Q: What does r2SCAN+rVV10 give for monoclinic ScGaO3 [C2/m, No. 12]?
A: The average electron effective mass is 0.48 mₑ.

Task: estimate the r2SCAN result for minrecordite (CaZn(CO3)2).
Answer: E_f -2.0 eV atom⁻¹

Task: estimate the r2SCAN result for a (010) slab of monoclinic copper germanium sulphide.
Answer: γ_surf 0.5 J m-2

Task: estimate the the study of adsorption in the RPA (on RPBE's orbitals and structures) result for a (001) slab of orthorhombic Dy2Ru2Be [Immm, No. 71].
Answer: RPA energy of atop CO relative to its most stable non-atop site 0.06 eV

Q: What does r2SCAN+rVV10 give for cubic HfNiBi [F-43m, No. 216]?
A: The shear modulus G is 42 GPa and the modulus of elasticity is 113 GPa.

Task: estimate the r2SCAN result for a (001) slab of tetragonal TlAg4Se3 [P4/mmm, No. 123].
Answer: γ_surf 0.2 J m-2

Q: What does r2SCAN give for hexagonal LiTi16C8As7 [P-6m2, No. 187]?
A: The E_f is -0.9 eV atom⁻¹.

Q: What does r2SCAN+rVV10 give for monoclinic Sr3Si2As4 [C2/c, No. 15]?
A: The volume per atom is 27 A^3/atom.
When it is measured, the volume is 26.78 Å³/atom (diffraction).

Task: estimate the r2SCAN result for a (210) slab of orthorhombic HfTiAs [Pnma, No. 62].
Answer: γ_surf 1.7 J m-2

Task: estimate the r2SCAN result for a neutral missing C atom in rhombohedral NbV2C2 [R-3m, No. 166] (C-rich conditions).
Answer: defect formation enthalpy ΔH_f 1.5 eV

Task: estimate the r2SCAN result for Ba3In3Al2 [Cmcm].
Answer: volume per atom 33 A^3/atom

Task: estimate the r2SCAN result for rhombohedral Zr5C3Bi2 [R-3m, No. 166].
Answer: surface energy γ of the lowest-energy face in its most stable termination 0.15 J m-2 and work function Φ for the most stable facet and termination 4.35 eV

Q: What does the study of a defect in HSE06 (with r2SCAN's lattice and size correction) give for a Zr self-interstitial in triclinic Er4Zr3O12 [P-1, No. 2] (remark: 4f levels left out)?
A: The E_C − E_D (HSE06) is 0.91 eV, the HSE06 defect acceptor level above the VBM is 4.97 eV and the deepest defect energy level above the VBM or below the CBM, whichever is closer (DFT-HSE06) is 1.92 eV.

Task: estimate the r2SCAN result for orthorhombic Cd2ZnSe2S [Cmc2_1, No. 36].
Answer: E_f -0.8 eV atom⁻¹

Task: estimate the r2SCAN result for Sc16Al47Si [I4/mmm].
Answer: shear modulus G 78 GPa and modulus of elasticity 183 GPa

Q: What does r2SCAN+rVV10 give for monoclinic MgSbF5 [P2_1/c, No. 14]?
A: The separation between the STH level and the top of the valence band is 3.51 eV and the self-trapping energy for holes is 1.438 eV.